Simulation summary

AlB3P2As2 (space group P3m1), -2% biaxial strain in the (0001) plane by GGA-PBEsol (remark: without LO-TO splitting) → ω_max(Γ) 740 1/cm
Co9TiTa2 (space group No. 164), +1.5% equibiaxial strain in (0001) by EAM (force field) (remark: without LO-TO splitting) → ω_max(Γ) 325 1/cm
GaIn3Sc4Sr4 (space group No. 107), -2% strain applied along the [110] axis by PET-OMat-S (machine-learned potential) (remark: without LO-TO splitting) → ω_max(Γ) 216 1/cm
RuCrVTa (space group No. 99) by MACE-MPA-0 (machine-learned potential) (remark: without LO-TO splitting) → ω_max(Γ) 282 1/cm
Bi4CdZnSr4 (space group No. 8), +1.2% equibiaxial strain in (001) by GGA-PBEsol (remark: without LO-TO splitting) → ω_max(Γ) 152 1/cm
AgSiP (space group No. 160) by GGA-PBEsol (remark: without LO-TO splitting) → ω_max(Γ) 531 1/cm
hexagonal diamond silicon by modified Tersoff (force field) (remark: without LO-TO splitting) → ω_max(Γ) 614 1/cm [measured: highest zone-centre phonon 516 cm⁻¹ (4-layer polytype, powder, Raman at room temperature)]
AlGa3As2Sb2 (space group No. 25) by r²SCAN (remark: without LO-TO splitting) → ω_max(Γ) 355 1/cm
ZnCd5STe5 (space group No. 156) by PET-OMat-S (machine-learned potential) (remark: without LO-TO splitting) → ω_max(Γ) 256 1/cm
Sn2TeSe6 (space group No. 12) by DFT-LDA (remark: without LO-TO splitting) → ω_max(Γ) 244 1/cm
AlGa3InSb5 (space group No. 160), -2% equibiaxial strain in (0001) by PET-OMat-S (machine-learned potential) (remark: without LO-TO splitting) → ω_max(Γ) 315 1/cm
Al2Be2Si2P5N (space group No. 1), -1.2% strain applied along the [100] axis by r²SCAN (remark: without LO-TO splitting) → ω_max(Γ) 679 1/cm
In5P4As (space group No. 119) by r²SCAN (remark: without LO-TO splitting) → ω_max(Γ) 331 1/cm
GaSb3As4 (space group P-3m1), on the lattice of GaAl3As4 by r²SCAN (remark: without LO-TO splitting) → ω_max(Γ) 246 1/cm
SnPb3CGe3 (space group P3m1) by GGA-PBEsol (remark: without LO-TO splitting) → ω_max(Γ) 443 1/cm
Rb4SSe (space group No. 123), +1% equibiaxial strain in (001) by vdW-DF-cx (remark: without LO-TO splitting) → ω_max(Γ) 165 1/cm
Bi4Sb2S3 (space group No. 164), +2.25% equibiaxial strain in (0001) by HSE06+D3 (remark: without LO-TO splitting) → ω_max(Γ) 219 1/cm
rhombohedral Al4C3 (space group R-3m), +2.25% shear strain between [1-100] and [0001] by GGA-PBEsol (remark: without LO-TO splitting) → ω_max(Γ) 857 1/cm [measured: unstrained Al4C3 (R-3m): highest zone-centre phonon 864.4 cm⁻¹ (powder, Raman)]
CuAg2Mo2 (space group No. 107), at p = 4 GPa by PET-OMat-S (machine-learned potential) (remark: without LO-TO splitting) → ω_max(Γ) 223 1/cm
CdPt4Ba (space group No. 216), +1% equibiaxial strain in (001) by HSE (remark: without LO-TO splitting) → ω_max(Γ) 193 1/cm
Cs2KCuF6 (space group Fm-3m), -0.8% biaxial strain in the (111) plane by HSE12 (remark: without LO-TO splitting) → ω_max(Γ) 511 1/cm
Cu7Si (space group No. 225), +1% axial strain along [110] at fixed cross-section by r²SCAN (remark: without LO-TO splitting) → ω_max(Γ) 283 1/cm
Zr3SSe3Te2 (space group No. 156) by r²SCAN+D3(BJ) (remark: without LO-TO splitting) → ω_max(Γ) 301 1/cm
In3GaP2As2 (space group P3m1) by r²SCAN (remark: without LO-TO splitting) → ω_max(Γ) 335 1/cm